When magnesium molybdate (C2/c) is calculated with HISS, the calculated minimum direct band gap is 4.873 eV. Experimentally, MgMoO4 (C2/m) has a band gap of 4.97 eV (single crystal, optical absorption edge).